Calculated properties

DFT (LDA) gives AsFe$_3$W$_2$ in P6$_3$/mmc, no. 194 a magnetic moment of 0.5 μB per atom.
RPA@r2SCAN predicts that CO$_2$ in P4$_2$/mnm, no. 136 (P = 6 GPa) has an enthalpy relative to the Cmce phase of -0.690 meV per atom.
r2SCAN+rVV10 predicts that AlLaNi in C2/m, no. 12 (sheared by +3.38% between the [010] and [100] axes) has a mean density of states in a window of roughly ±0.2 eV centred on E$_F$ of 0.446 states/eV per atom, a total energy per atom referenced to zero strain of 4.111 meV per atom and a stress in shear of 1.886 GPa.
WC predicts that CrTa$_3$Zr$_2$ in R-3m, no. 166 has a reflectance (589 nm) of 62.23 %, a refractive index at 589 nm of 3.983, a k (589 nm) of 4.165, a refractive index at 193 nm of 1.285 and a k (193 nm) of 2.669.
DFT-r2SCAN predicts that GaInSb$_2$ in P4/mmm, no. 123 (+3% [110] uniaxial strain) (remark: doubtful: the k-mesh, or the interpolation on it, may be too coarse) has a c lattice constant of 5.929 angstrom, an average distance from each atom to its closest neighbor of 2.939 angstrom, a minimum first-shell coordination distance d$_{min}$ of Sb of 2.939 angstrom and a mean transverse normal strain of -0.583 %.
MACE-MPA-0 (machine-learned potential) predicts that CdHg$_4$MgP$_4$ in C2/m, no. 12 has an average volume per atom of 23 Å3/atom.
HSE12 predicts that MgCdCu3Al in P63mc has a calculated band-gap energy of 0.0 eV.
Experimentally, C6H12 (P21/c) at ambient pressure has a volume of 8.02 Å³/atom (110 K, diffraction). rVV10 gives C$_6$H$_{12}$ in P2$_1$/c, no. 14 (P = 3 GPa) an average volume per atom of 6 Å3/atom.